First-principles data

Within PBE, PdRuSi4Ti2 (Pm, no. 6) (under 3 GPa) is found to have a DOS near E_F (about ±0.2 eV) of 0.646 states/eV per atom.

SSe3TeZn5 (Imm2, no. 44) ((001) plane strained biaxially by +1.5%) was studied in PBEsol, where its longest Se–X distance (X = first-shell neighbor) equals 2.461 Å and its perpendicular strain ε_⊥ along the (001) normal equals -1.836 %.

In4Pt (Im-3m, no. 229) was studied in RPBE (remark: doubtful), where its DOS near E_F (about ±0.2 eV) equals 0.595 states/eV per atom.

Within PET-MAD-S 1.6 (machine-learned potential), HgSeSnTe (Pmm2, no. 25) is found to have an average volume per atom of 30 Å^3/atom.

Cs2Fe5Sb4 (Cmcm, no. 63) was studied in PBE, where its average volume per atom equals 24 Å^3/atom.

Within LAK, As2In4PSb (Amm2, no. 38) (remark: doubtful: the gap is so narrow that the bands may be crossed or inverted) is found to have a calculated direct gap E_g,dir of 0.113 eV.

B2 RuTi (Pm-3m) was studied in PET-OMAD-S (machine-learned potential) (remark: without LO-TO splitting), where its ω_max(Γ) equals 215 cm^-1.

Within PBEsol, BrCsIK (P4mm, no. 99) ((100) plane strained biaxially by +1%) (remark: without LO-TO splitting) is found to have an ω_max(Γ) of 94 cm^-1.

Within LAK, Al5C6Zr (C2/m, no. 12) is found to have a DOS near E_F (about ±0.4 eV) of 0.496 states/eV per atom.

HfO8Zr3 (P-4m2, no. 115) ((001) plane strained biaxially by -1.6%) was studied in SevenNet-0 (machine-learned potential), where its strain energy equals 9.492 meV per atom and its average in-plane normal stress (+ tensile, − compressive) equals -8.251 GPa.

Within PBE, AlGe2O6Ta (Fm-3m, no. 225) (under 7.5 GPa) is found to have a reciprocal of the direction-averaged inverse hole effective mass of 0.407 m0.

Within PBEsol, Al3C3La (P63/mmc, no. 194) ((0001) plane strained biaxially by +1.2%) is found to have an a of 3.515 Å, a lattice constant c of 17.74 Å, a mass density of 4.479 g/cm^3, a mean nearest-neighbour (NN) spacing of 2.140 Å, a min. C–1NN distance of 1.994 Å and a longest C–X distance (X = first-shell neighbor) of 2.138 Å.

Within GLLB-SC, cristobalite-type BPO4 (I-4) is found to have an average electron effective mass of 0.61 m0.

Within PET-OMAD-S (machine-learned potential), PdCd7 (Pmm2) (remark: without LO-TO splitting) is found to have an ω_max(Γ) of 168 cm^-1.

YScIn2N4 (R-3m) (R-3m order with 33% unlike pairs) was studied in r²SCAN (remark: doubtful: it includes the strain energy of another functional's geometry), where its formation energy equals -1.0 eV per atom.

CHfN2Ti2 (P3m1, no. 156) was studied in r²SCAN (remark: doubtful: it includes the strain energy of another functional's geometry), where its formation energy equals -1.7 eV per atom.

Within PBE, a sheet of BiIn2SbTe6 (+2% uniaxial strain along a shortest lattice vector) is found to have a strain energy of 1.056 meV per atom and a uniaxial stress (tension positive) of 0.553 N/m.

Within PBEsol, AgTi (P4/nmm, no. 129) is found to have a N(E_F) of 0.586 states/eV per atom and a mean carrier speed at the Fermi energy of 3.854 10⁵ m/s.

CsCl-type AgLi was studied in CHGNet 0.3.0 (machine-learned potential), where its elastic stiffness constant C11 equals 35.00 GPa, its elastic stiffness constant C12 equals 38.95 GPa and its elastic stiffness constant C44 equals 24.73 GPa.

C5HfNb4 (R-3m, no. 166) ((0001) plane strained biaxially by +1.2%) was studied in MACE-MPA-0 (machine-learned potential), where its average volume per atom equals 12 Å^3/atom.

Ba2O9SnSrTi2 (Cmmm, no. 65) was studied in mBJ, where its calculated direct gap E_g,dir equals 3.147 eV.

RbNiCl3 (P63/mmc) (-2% biaxial strain in the (0001) plane) was studied in PBEsol, where its largest on-site spin moment equals 1.408 μ_B, its strain energy equals 3.402 meV per atom and its average in-plane normal stress (+ tensile, − compressive) equals -1.040 GPa. In the lab, unstrained RbNiCl3 (P63/mmc) shows an ordered moment of 1.3 μB (for Ni, neutron diffraction).

Within PBEsol, Mg2S4SeZn3 (R3m, no. 160) is found to have a reciprocal of the direction-averaged inverse hole effective mass of 0.410 m0.

BiGe2Sb3Se8 (Cm, no. 8) was studied in vdW-DF2, where its average volume per atom equals 32 Å^3/atom.